{"compound": "Ni5PdSb2", "space_group": "I-4m2", "method": "r²SCAN", "theoretical density [g/cm³]": 10.06, "cohesive energy [eV/atom]": 4.15, "total density of states (TDOS) at EF [per eV per atom]": 0.348}
{"compound": "Sc3Pd2AuSiSb2", "space_group": "No. 44", "system": "gap: HSE06, wavelength: 365, period: 100, width: 30, height: 150", "method": "PBEsol with the gap of HSE06, with independent particles", "film refractive index at 365 nm": 3.20, "imaginary part of the film's refractive index at 365 nm": 2.73}
{"compound": "Hf4Ta3Mo4Os", "space_group": "No. 38", "method": "r²SCAN", "average volume per atom [Å³ per atom]": 18.4}
{"compound": "CaGa2Si2As2", "space_group": "No. 166", "method": "r²SCAN+rVV10", "formation energy [eV/atom]": -0.55}
{"compound": "Na6LaSb3", "space_group": "R-3m", "system": "temperature: 300", "method": "Boltzmann equation in r²SCAN", "average κL at 300 K (BTE, r2SCAN) [W/(m K)]": 0.80, "lowest principal lattice thermal conductivity at 300 K from the phonon Boltzmann equation with r2SCAN force constants [W/(m K)]": 0.69, "max/min LTC anisotropy at 300 K (DFT-r2SCAN + BTE)": 1.23, "average phonon linewidth-to-frequency ratio at 300 K from the Boltzmann transport equation with r2SCAN [%]": 6.50, "fractional contribution of intermode tunnelling to κph at T = 300 K from the phonon Boltzmann equation in r2SCAN [%]": 35.00}
{"compound": "Ti5Ge2N8", "space_group": "No. 65", "system": "(001) surface", "method": "r²SCAN", "γ_surf [J m⁻²]": 1.30}
{"compound": "ReB3", "space_group": "No. 194", "system": "(11-22) surface", "method": "r²SCAN", "γ_surf [J m⁻²]": 1.43}
{"compound": "TaS2", "space_group": "No. 160", "method": "rev-vdW-DF2", "exfoliation energy [meV/Å^2]": 26.4}
{"compound": "InS", "space_group": "Pnnm", "experiment": "volume = 23.29 Å³/atom (diffraction)", "method": "HSE", "average volume per atom [Å³ per atom]": 25.5}
{"compound": "In6Sn5", "space_group": "No. 139", "method": "r²SCAN", "total magnetic moment per atom [Bohr magnetons per atom]": 0.00}
{"compound": "NiAs-type IrSb", "system": "(21-30) surface", "method": "r²SCAN", "γ_surf [J m⁻²]": 1.10}
{"compound": "Hg2Zn3Se5", "space_group": "P21", "method": "HSE", "calculated Eg (direct) [eV]": 1.32}
{"compound": "Zn2SiS2", "space_group": "No. 156", "method": "r²SCAN", "formation energy [eV/atom]": -0.73}
{"compound": "NaIO3", "space_group": "No. 161", "method": "r²SCAN", "low-frequency dielectric constant": 7.2}
{"compound": "YCdSnSbO7", "space_group": "Imma", "method": "r²SCAN", "incompressibility [GPa]": 180}
{"compound": "Ta2NiBe3", "space_group": "No. 166", "system": "(02-21) surface", "method": "r²SCAN", "work function [eV]": 4.17}
{"compound": "Rb2HgGe", "space_group": "Cmcm", "system": "(100) surface", "method": "r²SCAN", "γ_surf [J m⁻²]": 0.23}
{"compound": "Th4TiGe4MoN14", "space_group": "No. 8", "method": "HSE", "calculated Eg (direct) [eV]": 3.30, "calculated E_gap with SO coupling [eV]": 3.29, "theoretical density [g/cm³]": 7.63, "signed distance to the hull of all other phases (positive above) [meV/atom]": 22}
{"compound": "Mo5NiSi2", "space_group": "No. 115", "method": "r²SCAN", "formation energy [eV/atom]": -0.17}
{"compound": "SnH2F2", "space_group": "No. 229", "method": "r²SCAN+rVV10", "total magnetic moment per atom [Bohr magnetons per atom]": 0.00}
{"compound": "Zr3N2", "space_group": "No. 71", "method": "r²SCAN", "calculated band gap [eV]": 0.00}
{"compound": "calcite-type GaBO3", "system": "temperature: 300", "method": "Boltzmann equation in r²SCAN", "average κL at 300 K (BTE, r2SCAN) [W/(m K)]": 17.12, "lattice thermal conductivity along the least conductive direction at 300 K (r2SCAN) [W/(m K)]": 16.9, "max/min LTC anisotropy at 300 K (DFT-r2SCAN + BTE)": 1.04, "average phonon linewidth-to-frequency ratio at 300 K from the Boltzmann transport equation with r2SCAN [%]": 1.09, "fractional contribution of intermode tunnelling to κph at T = 300 K from the phonon Boltzmann equation in r2SCAN [%]": 2.10}
{"compound": "Li6WNiAs4", "space_group": "I222", "method": "r²SCAN+rVV10", "formation energy [eV/atom]": -0.57}
{"compound": "Al2BiAs", "space_group": "No. 122", "method": "AMSET without the carriers' screening of phonons (r²SCAN's bands fitted to HSE06's, with spin-orbit coupling)", "μh (AMSET, 600 K) [cm²/Vs]": 98, "thermoelectric power from AMSET for 10¹⁹ holes/cm³ at 600 K [μV K⁻¹]": 357, "μh (AMSET, 600 K, second-best axis) [cm²/Vs]": 91, "intrinsic hole–polar-phonon scattering rate at 600 K [per ps]": 30.4, "polar optical phonon (POP) fraction of intrinsic hole scattering at 600 K [%]": 86, "hole conductivity σp from AMSET (10¹⁹ holes/cm³, 600 K) [S/cm]": 101}
{"compound": "Be3SiAs2Te2", "space_group": "Pmma", "method": "r²SCAN+rVV10", "total magnetic moment per atom [Bohr magnetons per atom]": 0.00}
{"compound": "BaSrHgSn", "space_group": "F-43m", "system": "(331) surface", "method": "r²SCAN", "γ_surf [J m⁻²]": 0.55}
{"compound": "MgS", "space_group": "No. 194", "experiment": "MgS (Fm-3m): cohesive energy = 739 kJ/mol (heats of formation); MgS (cubic, Fm-3m): density = 2.68 g/cm³ (theoretical density)", "method": "r²SCAN", "theoretical density [g/cm³]": 2.22, "signed distance to the hull of all other phases (positive above) [meV/atom]": 48, "cohesive energy [eV/atom]": 3.96}
{"compound": "V5MoN6", "space_group": "P-62m", "system": "(11-22) surface", "method": "r²SCAN", "γ_surf [J m⁻²]": 3.11}
{"compound": "AgNO3", "space_group": "No. 161", "method": "HSE", "calculated band gap [eV]": 3.53}
{"compound": "Fe12GaSi3", "space_group": "R-3m", "method": "r²SCAN", "average volume per atom [Å³ per atom]": 11.4}
{"compound": "Li2Ti3Sb3", "space_group": "No. 193", "system": "(10-11) surface", "method": "r²SCAN", "γ_surf [J m⁻²]": 0.64}
{"compound": "LiTi6N8", "space_group": "Fm-3m", "method": "r²SCAN", "theoretical density [g/cm³]": 4.70, "signed distance to the hull of all other phases (positive above) [meV/atom]": 183, "cohesive energy [eV/atom]": 6.08, "total density of states (TDOS) at EF [per eV per atom]": 0.24}